Computed values

r2SCAN meta-GGA gives ErNiIn in P-62m a temperature coefficient of resistivity at 300 K of 0.35 % per K, an electrical resistivity at 77 K of 8.6 micro-ohm cm, a ρ_wire (8 nm, 300 K, best of three axes) of 29 micro-ohm cm, an electronic mean free path λ at T = 300 K weighted by contribution to the current of 4.0 nm, a Drude scattering time τ at 300 K of 7.5 fs and an electronic part of the thermal conductivity at 300 K derived from the electrical resistivity via the W–F law of 17 W/(m·K).
r2SCAN+rVV10 predicts that Bi₆SiTe₁₀ in R-3m has an E_hull of 53 meV atom⁻¹, a cohesion energy of 2.86 eV/atom, a calculated density of 7.42 g/cm3 and a ΔHf (incl. SOC) of -0.132 eV/atom.
r2SCAN+SOC predicts that n-type carriers in wurtzite cadmium telluride has a maximum power factor divided by relaxation time at 300 K of 1.2 ×10¹⁰ W/(m K² s), a maximum power factor divided by relaxation time at 600 K of 3.2 ×10¹⁰ W/(m K² s) and a maximum power factor divided by relaxation time at 900 K of 5.9 ×10¹⁰ W/(m K² s).
r2SCAN+U gives Mn₂Er₂O₇ in Fd-3m (600 K) a κph of 2.6 W/(m·K), a lattice contribution to thermal conductivity in the isotopically pure limit of 2.6 W/(m·K), a polycrystalline lattice thermal conductivity (100 nm grain size) of 2.1 W/(m·K), a lattice thermal diffusivity (D_lat) of 0.74 mm²/s, a volumetric specific heat at constant volume of 3.52 MJ/(m³ K) and an anharmonic phonon linewidth as a percentage of phonon frequency (weighted by heat capacity) of 5.3.
r2SCAN meta-GGA gives HgMgS₂ in I-42d a highest polar LO phonon frequency of 391 cm⁻¹.
r2SCAN+SOC predicts that K2AgSb in Cmcm (remark: The undoped crystal's own electrons and holes change the coefficient by 10 μV/K or more up to 10¹⁸ per cm³ at 900 K, and the second set's often at heavier doping and lower temperature too. Those values hang on the gap, and on giving electrons and holes the same relaxation time. r2SCAN usually makes a gap too narrow. HSE06 gives these bands a gap of 1.67 eV) has a Seebeck coefficient at zero doping and 900 K with 1/τ(E) ∝ DOS(E) of -787 uV/K.
r2SCAN meta-GGA gives TiHf₃Ba₄O₁₂ in Amm2 (600 K) a median mean free path of heat-carrying phonons of 5.1 nm, a v_median of heat-carrying phonons of 2.7 km s⁻¹ and a median lifetime of heat-carrying phonons of 2.6 ps.
r2SCAN meta-GGA gives Cu₄Tl₃NaTe₂O₁₂ in C2/m an average on-site IFC (Na) of 50 N/m, an average on-site IFC (Tl) of 36 N/m, an average on-site IFC (Cu) of 201 N/m, an average on-site IFC (Te) of 664 N/m and an average on-site IFC (O) of 196 N/m.
PBEsol+SOC gives ZrTe4 in P4/mcc a ħΩ_p of 2.2 eV, a root-mean-square Fermi velocity of 0.44 ×10⁶ m/s, a logarithmic average phonon frequency ω_log of 11 meV, an Allen–Dynes root-mean-square phonon frequency ω2 of 14 meV, an electron-phonon coupling constant λ times mean square phonon energy of 53 meV² and a median phonon energy weighted by α²F(ω)/ω of 13 meV.
r2SCAN+SOC predicts that palladium selenite in P2₁/m (remark: The undoped crystal's own electrons and holes change the coefficient by 10 μV/K or more up to 10¹⁸ per cm³ at 900 K, and the second set's often at heavier doping and lower temperature too. Those values hang on the gap, and on giving electrons and holes the same relaxation time. r2SCAN usually makes a gap too narrow. HSE06 gives these bands a gap of 2.80 eV) has a σ/τ (undoped, best-conducting axis, 900 K) of 0.0041 ×10¹⁸ per Ω m s, an undoped electrical conductivity over relaxation time along the second principal axis at 900 K of 0.0038 ×10¹⁸ per Ω m s and a smallest principal value of intrinsic σ/τ at 900 K of 0.0014 ×10¹⁸ per Ω m s.
r2SCAN+SOC predicts that Mg5ZnN4 in Pmmn has a Seebeck coefficient at zero doping and 900 K with 1/τ(E) ∝ DOS(E) of -754 uV/K.
r2SCAN meta-GGA predicts that CaLiN in Pnma has an E_form of -0.78 eV/atom. As measured, it has a formation enthalpy of -217 kJ/mol (powder, high-temperature oxide melt drop solution calorimetry).
r2SCAN+SOC gives holes in Ba8PtSi2O14 in C2/m (remark: The holes are so heavy that they may hop rather than move in bands, which the calculation assumes) a S at carrier concentration 1e+18 cm⁻³ and T = 900 K of 745 uV/K, a S at carrier concentration 1e+19 cm⁻³ and T = 900 K of 546 uV/K, a S at carrier concentration 1e+20 cm⁻³ and T = 900 K of 347 uV/K and a S at carrier concentration 1e+21 cm⁻³ and T = 900 K of 138 uV/K.
HSE06+SOC gives mobile holes (h⁺) in thorium(IV) nitride in R-3m a S at carrier concentration 1e+18 cm⁻³ and T = 300 K of 626 uV/K, a S at carrier concentration 1e+19 cm⁻³ and T = 300 K of 428 uV/K, a S at carrier concentration 1e+20 cm⁻³ and T = 300 K of 230 uV/K and a S at carrier concentration 1e+21 cm⁻³ and T = 300 K of 54 uV/K.
r2SCAN meta-GGA gives D022 TaNi3 in I4/mmm a one-dimensional rms displacement of Ta atoms at 298 K of 0.054 Å and a one-dimensional rms displacement of Ni atoms at 298 K of 0.063 Å.
r2SCAN meta-GGA predicts that In₄AsP₃ in Amm2 has an explicit (electron-phonon) part of the temperature derivative of the energy gap at 300 K of -0.25 meV/K, a fixed-lattice el-ph contribution to ΔEg(ZPR) of -38 meV and a phonon-induced band gap shift at 300 K (fixed lattice, including zero-point motion) of -93 meV.
r2SCAN meta-GGA gives HfMg₂O₄ in C2/m an rms displacement of O along the a axis at 298 K of 0.080 Å, a b-axis RMS displacement of O at 298 K of 0.072 Å and a r.m.s. amplitude of thermal vibration of O along the c-axis at T = 298 K of 0.077 Å.
r2SCAN+rVV10 predicts that AlPSe₄ in I222 (300 K) has a lattice thermal conductivity along the a axis within a single 100 nm grain of 6.6 W/(m·K), a lattice thermal conductivity along the b axis within a single 100 nm grain of 0.46 W/(m·K) and a lattice thermal conductivity along the c axis within a single 100 nm grain of 0.64 W/(m·K).
r2SCAN+SOC gives holes in Ca2MgBi2 in Cmc21 (remark: The undoped crystal's own electrons and holes change the coefficient by 10 μV/K or more up to 10¹⁸ per cm³ at 300 K, up to 10¹⁹ at 600 K and up to 10¹⁹ at 900 K, and the second set's often at heavier doping and lower temperature too. Those values, of which some even have their sign reversed, hang on the gap, and on giving electrons and holes the same relaxation time. r2SCAN usually makes a gap too narrow. HSE06 gives these bands a gap of 0.20 eV) a S at carrier concentration 1e+18 cm⁻³ and T = 600 K of 38 uV/K, a S at carrier concentration 1e+19 cm⁻³ and T = 600 K of 165 uV/K and a S at carrier concentration 1e+20 cm⁻³ and T = 600 K of 96 uV/K.
HSE06+SOC predicts that mobile holes (h⁺) in GaCuSeS in I2₁2₁2₁ has a S at carrier concentration 1e+18 cm⁻³ and T = 600 K of 645 uV/K, a S at carrier concentration 1e+19 cm⁻³ and T = 600 K of 448 uV/K, a S at carrier concentration 1e+20 cm⁻³ and T = 600 K of 263 uV/K and a S at carrier concentration 1e+21 cm⁻³ and T = 600 K of 120 uV/K.
r2SCAN+SOC predicts that OsSbSe in P2₁/c (remark: The undoped crystal's own electrons and holes change the coefficient by 10 μV/K or more up to 10¹⁸ per cm³ at 900 K, and the second set's often at heavier doping and lower temperature too. Those values hang on the gap, and on giving electrons and holes the same relaxation time. r2SCAN usually makes a gap too narrow. HSE06 gives these bands a gap of 1.63 eV) has an equilibrium electron-hole pair density of the undoped crystal at 600 K of 7.8e+15 cm^-3 and an equilibrium electron-hole pair density of the undoped crystal at 900 K of 6.8e+17 cm^-3.
r2SCAN meta-GGA predicts that ZnHfN2 in P3m1 has a no of 2.812 and a refractive index for light polarized along the c axis of 2.565.
r2SCAN meta-GGA gives KBOC in R3m an average vibrational frequency of the potassium atoms of 128 cm⁻¹, an average vibrational frequency of the boron atoms of 893 cm⁻¹, an average vibrational frequency of the oxygen atoms of 583 cm⁻¹ and an average vibrational frequency of the chlorine atoms of 96 cm⁻¹.
r2SCAN meta-GGA gives SnHf₃O₈ in P2 a temperature coefficient of the valence band edge at 300 K (fixed lattice) of 0.53 meV/K, a ZPR_v at fixed lattice constants of 313 meV and a valence band edge shift at 300 K (fixed lattice) of 408 meV.